Calculated properties

Within r²SCAN, MgAg$_{6}$Zn (space group P4/mmm) is found to have a density of states within about 0.4 eV of the Fermi level of 0.275 states/eV per atom.
In experiments on MgSiO3 (Pbca), the volume is 10.42 Å³/atom (diffraction). Within MACE-MPA-0+D3(BJ) (machine-learned potential), high-temperature clinoenstatite (MgSiO$_{3}$) (space group C2/c) is found to have a volume of 10.9 Å³ per atom.
Within HSE06@PBE, a thin (11$\bar{2}$0)-oriented layer of GaAlP$_{2}$ (t$_{film}$ ≈ 8 Å, surface ∥ parent {110}_cubic, outermost P → N) is found to have an electron affinity of 4.55 eV.
Within PBE, V$_{Ge}^{0}$ (next to 3 Ge and 1 Si) in Ge$_{3}$Si (space group P3m1) (periodic cell with 36 atoms) is found to have a mean outward shift of the defect site's first shell of neighbours of -0.320 Å and a largest shift of a host atom of 0.356 Å.